crystal & symmetry & case & theory & remark & result & measured \\
\hline
CsCl-type CsAu & Pm-3m, #221 & substitutional zinc on the gold site, site fraction 1/16 & PET-MAD-S 1.6 (machine-learned potential) & - & substitution energy 1.10 eV & - \\
Zr2Ni4ZnAl (10-10) surface & P-3m1, #164 & film 10.5 angstroms in thickness & MS-B86bl & - & density of states within about 0.2 eV of the Fermi level 0.614 states/eV per atom & - \\
Mn6Co5Ge & Cmmm, #65 & - & optPBE-vdW & - & net moment 2.05 μB/atom & - \\
ordered W0.625Mo0.375 & R32, #155 & - & DFT-HSE06 & doubtful: it includes the strain energy of another functional's geometry & energy of formation 0.12 eV/atom & - \\
TlHgInBrCl5 & P1 & - & DFT-HSE06 & doubtful: it includes the strain energy of another functional's geometry & energy of mixing from TlHgInCl6 and TlHgInBr6 in the P312 structure -1.335 meV/atom & - \\
K2HgCl4 & C2/m & - & DFT-r2SCAN & - & volume 29.1 Å³/atom & K2HgCl4 (Pnma): volume 30.60 Å³/atom (diffraction) \\
ordered Mg0.4Cd0.6S0.8Te0.2 & I-4m2, #119 & substitutional gold on the cadmium site (next to 4 S), site fraction 1/15 & MS0 & doubtful: it includes the strain energy of another functional's geometry & substitution energy 2.71 eV & - \\
Mn7PdN2 & P4/mmm & - & DFT-r2SCAN & - & density of states within about 0.4 eV of the Fermi level 0.644 states/eV per atom; spin polarisation near the Fermi level -54.99 %; largest spin moment on one atom 4.019 μB & - \\
Mg9AlPd4Cu2 & P1, #1 & pair in the far arrangement & DFT-r2SCAN & - & shortest distance between the two Al atoms 4.834 Å & - \\
Ca2MoO5 (100) surface & C2, #5 & film 4.3 angstroms in thickness & DFT-HSE06 & - & electron affinity 1.83 eV & - \\
CsCl-type NiAl & - & substitutional hafnium on the aluminum site, 6.25% Hf-doped & rev-vdW-DF2 & - & density of states within about 0.4 eV of the Fermi level 0.433 states/eV per atom & - \\
HfPdIn & P31m, #157 & - & OFR2 & - & density of states within about 0.4 eV of the Fermi level 0.463 states/eV per atom & - \\
LaYO2Te & I4mm, #107 & - & DFT-HSE06 & - & shear modulus (Hill average) 32.88 GPa; Young's modulus (Hill average) 86.51 GPa; elastic constant C11 174.5 GPa; elastic constant C12 41.50 GPa; elastic constant C13 39.99 GPa; elastic constant C33 120.9 GPa & - \\
KClF6 (11-20) surface & R-3, #148 & film 11.2 angstroms in thickness & DFT-r2SCAN & - & surface energy 0.09 J/m2 & - \\
SrPt2Cd4 & P42/mnm, #136 & - & r2SCAN+rVV10 & - & density of states within about 0.4 eV of the Fermi level 0.351 states/eV per atom & - \\
Rb2ZrBr3Cl3 & Fmm2, #42 & - & DFT-HSE06 & - & computed band gap 4.07 eV & - \\
ordered ZrS0.4Se1.6 & P-1, #2 & - & HSE06+D3(BJ) & - & computed widest gap near the Fermi level 1.072 eV; computed gap between filled and empty levels 1.072 eV & - \\
RuCoGaGe & F-43m, #216 & - & DFT-r2SCAN & - & volume 12.7 Å³/atom & - \\
Fe3Si4 & C2/m & (010) surface, 5.4 Å film & DFT-PBEsol & - & net moment 0.48 μB/atom & - \\
SrNi5P2 & Immm & - & DFT-PBEsol & - & energy of formation -0.61 eV/atom & - \\
A15 Ta3Au & - & substitutional yttrium on the tantalum site, site fraction 1/24 & DFT-PBEsol & - & density of states within about 0.4 eV of the Fermi level 1.043 states/eV per atom & - \\
CaScSe2 (110) surface & P4/mmm, #123 & film 8.4 angstroms in thickness & optPBE-vdW & - & work function 2.83 eV & - \\
V2Ru3Ir3 & Pm, #6 & - & DFT-PBEsol & - & density of states within about 0.4 eV of the Fermi level 0.963 states/eV per atom & - \\
SrRhPF & P4/nmm, #129 & substitutional gallium on the rhodium site, site fraction 1/8 & DFT-r2SCAN & - & density of states within about 0.4 eV of the Fermi level 0.338 states/eV per atom & - \\
TaMnRuGa & F-43m, #216 & neutral manganese on the ruthenium site, 32-atom supercell & DFT-PBEsol & - & density of states within about 0.4 eV of the Fermi level 0.824 states/eV per atom; spin polarisation near the Fermi level -58.77 %; net spin moment of the cell 8.239 μB; largest spin moment on one atom 1.819 μB & - \\
GeSi5 & P-6m2, #187 & neutral silicon vacancy defect (site 5 of 5), supercell size: 48 atoms, chemical potential limit: Si-rich & DFT-HSE06 & doubtful: the cell, or its vacuum, may be too small for this result & defect formation energy 2.99 eV & - \\
MgCdZnS3 & Cm, #8 & - & r2SCANh & - & computed widest gap near the Fermi level 3.174 eV; computed gap between filled and empty levels 3.174 eV & - \\
TaMoN (11-20) surface & R3m, #160 & film 4.4 angstroms in thickness & DFT-PBEsol & - & work function 3.80 eV & - \\
YMoN3 (010) surface & Pmc21, #26 & film 11.8 angstroms in thickness & DFT-HSE06 & - & surface energy 0.93 J/m2 & - \\
La2FeAlO6 & I4/m, #87 & neutral aluminum vacancy defect, 40-atom supercell & DFT-r2SCAN & not the ground state & net spin moment of the cell 17 μB; largest spin moment on one atom 3.616 μB & - \\
Cu2SnTe3 & Cm, #8 & - & DFT-PBEsol & - & volume 28.2 Å³/atom & - \\
NiWO4 & P2/c, #13 & substitutional palladium on the nickel site, 12.5% Pd-doped & DFT-HSE06 & not the ground state & lattice constant a 4.639 Å; lattice constant b 5.701 Å; lattice constant c 4.919 Å; mean distance from the doped site to its 6 nearest neighbours 2.168 Å; change in volume per atom 1.335 % & - \\